Simulation summary

Calculations on rhombohedral Sc2 Si1 Te1 in R3m, no. 160 with DFT (r2SCAN) yield a resistivity–mean free path product in the basal plane of 66.64 10⁻¹⁶ Ω m² and an out-of-plane (c-axis) ρλ product of 45.38 10⁻¹⁶ Ω m².
Calculations on tetragonal C1 Hf1 In1 Sc2 in P4/mmm, no. 123 (uniaxially strained by +1.5% along [110]) with DFT (r2SCAN) yield a near-Fermi-level density of states (DOS, window half-width ≈ 0.2 eV) of 0.395 states/eV per atom, an E_strain of 2.682 meV/atom and a uniaxial stress (+ tensile, − compressive) of 3.054 GPa.
With DFT (PBEsol), we obtain for orthorhombic Ni1 P1 Zr2 in Amm2, no. 38 a ΔHf of -1.07 eV/atom.
With hybrid DFT (HSE06), we obtain for TaV3Ge2C2 in P3m1 an atomic volume of 12.2 Å^3/atom.
As measured, Ag3 P1 S4 (Pmn21) has a volume of 21.32 Å³/atom (diffraction). Calculations on cubic Ag3 P1 S4 in P-43m, no. 215 with hybrid DFT (HSE06) yield an atomic volume of 22.2 Å^3/atom.
Calculations on rhombohedral Mg5 Se2 Te3 in R3m, no. 160 with MACE-MPA-0+D3(BJ) (machine-learned potential) yield a Voigt–Reuss–Hill shear modulus of 13.98 GPa, an E_VRH of 38.23 GPa, an elastic modulus C11 of 70.94 GPa, an elastic modulus C12 of 38.08 GPa, an elastic modulus C13 of 33.90 GPa and an elastic modulus C33 of 79.89 GPa.
Calculations on triclinic Ga1 Ge1 Li1 S3 Se1 in P1, no. 1 with DFT (r2SCAN) yield an atomic volume of 22.8 Å^3/atom.
Calculations on orthorhombic Al4 As4 In1 Sb1 in Imm2, no. 44 with PET-OMAD-S (machine-learned potential) yield a ΔHf of -0.30 eV/atom.
Experimentally, unstrained LiNbO3 (R3c) has a volume of 10.62 Å³/atom (diffraction). Calculations on ferroelectric LiNbO3 (ε_biax = +1% in the (0001) plane) with BLYP yield an atomic volume of 11.5 Å^3/atom.
With HISS, we obtain for InSeH in P1 a computed Eg of 2.35 eV.
In the lab, unstrained LuPO4 (I41/amd) shows an optical gap of 8.6 eV (host exciton creation energy). With optB88-vdW, we obtain for zircon-type LuPO4 in I41/amd, no. 141 (uniaxially strained by +3% along [001]) a computed Eg^dir of 5.957 eV.
Calculations on monoclinic Hf1 S4 Zr1 in C2/m, no. 12 (uniaxially strained by -1.5% along [010]) with PBEsol on HSE06 bands+SOC yield an electron mobility (directional average, 300 K) of 54.15 cm2/V·s, a μe along the stress axis at 300 K of 82.36 cm2/V·s, an average μe perpendicular to the stress direction at T = 300 K of 40.04 cm2/V·s, an isotropically averaged hole mobility (T = 300 K) of 29.89 cm2/V·s, a μh along the stress axis at 300 K of 40.26 cm2/V·s and an average hole mobility perpendicular to the stress at 300 K of 24.70 cm2/V·s.
With LDA (VWN), we obtain for tetragonal Ni1 Pd2 Ta1 in P4/mmm, no. 123 a near-Fermi-level density of states (DOS, window half-width ≈ 0.2 eV) of 1.708 states/eV per atom, an avg. Fermi velocity vF of 1.838 10⁵ m/s and a max. atomic spin moment ms of 0.000 μB.
Calculations on Cu3Au-type PtNi3 (ε_biax = +1.5% in the (001) plane) with PBEsol+DMFT yield a largest persistent d-electron local moment in the paramagnet of 0.352 μB, a maximum short-time (τ = 0) d-shell moment of 1.059 μB and a quasiparticle mass renormalization of 2.053.
Calculations on tetragonal Lu1 Se8 V2 Y1 in I-4, no. 82 ((001) in-plane biaxial strain of +1.5%, no out-of-plane cell relaxation) with DFT (r2SCAN) yield a mean nearest-neighbor separation of 2.415 Å, a shortest bond length from V to its first coordination sphere of 2.304 Å and a longest V bond length in the first coordination shell of 2.309 Å.
Calculations on orthorhombic As4 Bi1 Ga4 In1 in Imm2, no. 44 with DFT (r2SCAN) yield a lowest optical phonon frequency at Γ (imaginary shown as negative) of 36.86 cm⁻¹, an average κL at 300 K of 10.88 W/m·K and a directionally averaged lattice thermal conductivity at 300 K without isotope scattering of 10.99 W/m·K.
With DFT (r2SCAN), we obtain for KPdS6Br in P312 (remark: doubtful: it relaxed to a cell whose proportions differ from the given one's by over 8%) a ΔHf of 0.26 eV/atom.
Calculations on hexagonal B1 Ba1 F1 O3 Zn1 in P-6, no. 174 with hybrid DFT (HSE06) yield a computed Eg^dir of 6.101 eV.
Calculations on LaNbS4 in I41/a with DFT (PBEsol) yield a ΔHf of -1.34 eV/atom.
With HSE06+BSE, we obtain for 3R beta-CuCNS an exciton binding energy (lowest direct state) of 0.322 eV, a lowest bright exciton energy of 3.507 eV and a refractive index at 589 nm including excitonic effects of 2.410.
Calculations on monoclinic Ge1 N2 O1 Ti1 in Cc, no. 9 with MACE-MPA-0 (machine-learned potential) yield a Voigt–Reuss–Hill shear modulus of 32.41 GPa, an E_VRH of 82.23 GPa, a highest Gamma-point phonon wavenumber of the calculated cell of 690.0 cm⁻¹, a ΔE_mix vs. Cmc21 Ge2N2O and Cmc21 Ti2N2O of 48.95 meV/atom, a ν_VRH of 0.269 and a longitudinal sound velocity vl (polycrystalline) of 5.456 km/s.
With DFT (PBEsol), we obtain for rhombohedral Cd1 La2 O6 Si1 in R-3, no. 148 a me* of 0.67 mₑ.
With HSE03, we obtain for triclinic Ge7 Si1 Sn2 in P1, no. 1 an atomic volume of 24.9 Å^3/atom.
With r2SCAN+SOC, we obtain for tetragonal Ge1 Hf2 Nb2 Si1 in P4mm, no. 99 a near-Fermi-level density of states (DOS, window half-width ≈ 0.2 eV) of 0.637 states/eV per atom.
Calculations on trigonal Cd1 Mg2 Te6 Zn3 in P3m1, no. 156 (ε_biax = +1.6% in the (0001) plane) with PET-OMat-S (machine-learned potential) yield an atomic volume of 33.0 Å^3/atom.
Calculations on tetragonal Ba2 O4 Sc1 in I4/mmm, no. 139 with AM05 yield a ΔHf of -2.98 eV/atom.
With DFT (r2SCAN), we obtain for tetragonal Ag2 Au1 In1 in I-4m2, no. 119 a near-Fermi-level density of states (DOS, window half-width ≈ 0.2 eV) of 0.273 states/eV per atom, an avg. Fermi velocity vF of 13.57 10⁵ m/s, a ħω_p (directional average) of 8.559 eV, an unscreened plasma energy in the basal plane of 8.326 eV, an ωp ∥ c of 9.007 eV and a (ρλ)_avg over directions of 9.302 10⁻¹⁶ Ω m².
Calculations on orthorhombic Ir5 Tl1 in Cmmm, no. 65 with hybrid DFT (HSE06) yield an atomic volume of 15.2 Å^3/atom.
When unstrained MgTiO3 (geikielite (hexagonal), R-3) is measured, the refractive index is 2.19 (mean index). Calculations on LiNbO3-type MgTiO3 in R3c, no. 161 ((10-10) in-plane biaxial strain of +2%, no out-of-plane cell relaxation) with DFT (PBEsol) yield a lowest optical phonon frequency at Γ (imaginary shown as negative) of 226.9 cm⁻¹, an average high-frequency dielectric constant of 5.045 and a n∞ (orientational average) of 2.246.
Calculations on tetragonal As1 Cd2 I1 in I-42d, no. 122 with DFT (r2SCAN) yield an atomic volume of 34.0 Å^3/atom.
With OFR2, we obtain for tetragonal Fe7 Ga1 in I4/mmm, no. 139 (ε_biax = +1.5% in the (110) plane) a net magnetization of 2.12 Bohr magnetons per atom.
With DFT (LDA), we obtain for tetragonal Ga1 La1 Mg1 Zn2 in I-4m2, no. 119 a near-Fermi-level density of states (DOS, window half-width ≈ 0.2 eV) of 0.536 states/eV per atom.